Calculated properties

crystal, symmetry, system, functional, remark, result, measured
As2CuO4, P4/ncc, -, HSE06, not the ground state, volume 13 Å³/atom, As2CuO4 (P42/mbc): volume 14.65 Å³/atom (diffraction)
Mg3Pt2Au, P4/mmm, +0.75% biaxial strain in the (110) plane, r²SCAN-L, -, "density of states within about 0.2 eV of the Fermi level 0.257 states/eV per atom; energy relative to the unstrained cell 0.906 meV/atom; mean in-plane stress, positive in tension 1.223 GPa", -
Bi4Se3O4, Amm2, -, SevenNet-0 (machine-learned potential), -, volume 20 Å³/atom, -
CaAuCuSi2, F222, -, PBEsol, -, density of states within about 0.4 eV of the Fermi level 0.314 states/eV per atom; highest zone-centre vibration of the computed cell 438.1 cm⁻¹, -
La3AuZn2, P4/mmm, -, PET-OMAD-S (machine-learned potential), doubtful: it relaxed to a cell whose proportions differ from the given one's by over 8%, volume 25 Å³/atom, -
RuN2, Pnnm, -, HSE06, -, calculated band gap 0.0 eV, -
ZrNi2Cd3, P6/mmm, -, r2SCAN, -, lowest optical phonon at the zone centre (negative if imaginary) -56.48 cm⁻¹, -
Cd5Hg2S6Se, Imm2, -, HSE06, -, calculated smallest direct gap 1.190 eV, -
TiHfZr2, Cmmm, -, optB86b-vdW, -, volume 21 Å³/atom, -
TaRhNi4, F-43m, under biaxial strain of +0.75% in the (001) plane, HSE06, -, calculated band gap 0.0 eV, -
BaYPd2Ga2, P-3m1, -, HSE06, -, formation energy -0.9 eV/atom, -
Y2O2Se, P-3m1, under biaxial strain of +2.4% in the (0001) plane, PET-OMat-S (machine-learned potential), -, "energy relative to the unstrained cell 12.00 meV/atom; mean in-plane stress, positive in tension 4.357 GPa", -
TiNbCN, Pmma, -, PBEsol, -, lowest optical phonon at the zone centre (negative if imaginary) 188.1 cm⁻¹; electron-phonon coupling constant λ 0.422; electrons' mean free path at 300 K 6.783 nm, -
Zn2Ga2Sn2BiSb5, C2, -, r2SCAN, without LO-TO splitting, highest zone-center phonon frequency 208 cm-1, -
CdHgZnTe3, Imm2, -, PBEsol, doubtful: the gap is so narrow that the bands may be inverted, mean electron effective mass 0.02 m_e, -
MgLaNi2As2, P-3m1, -, HSE06, -, density of states within about 0.2 eV of the Fermi level 0.349 states/eV per atom; shear modulus (Hill average) 57.25 GPa; Young's modulus (Hill average) 146.4 GPa; elastic constant C11 212.3 GPa; elastic constant C12 75.43 GPa; elastic constant C13 65.49 GPa, -
ZrTi2O, Cmmm, -, LDA, -, density of states within about 0.4 eV of the Fermi level 0.614 states/eV per atom, -
La2W4SiGe3C2, I4mm, -, rev-vdW-DF2, -, formation energy -0.3 eV/atom, -
WVSiGe, Pmm2, lattice parameters set to WTiSiGe values, HSE06, -, calculated band gap 0.0 eV, -
MgNbAl4, F-43m, -, TM, -, density of states within about 0.2 eV of the Fermi level 0.747 states/eV per atom, -
LaNiBN, P4/nmm, -, PBEsol, -, formation energy -1.0 eV/atom, -
K2NaSb, F-43m, -, PBEsol, -, volume 32 Å³/atom, -
Pb3SnSe3S, Cm, -, r²SCAN+rVV10, -, energy of mixing from Pb3SnS4 and Pb3SnSe4 in the C2/m structure 3.952 meV/atom, -
SnAs2O6F2, P-3m1, -, SevenNet-0+D3(BJ) (machine-learned potential), without LO-TO splitting, highest zone-center phonon frequency 972 cm-1, -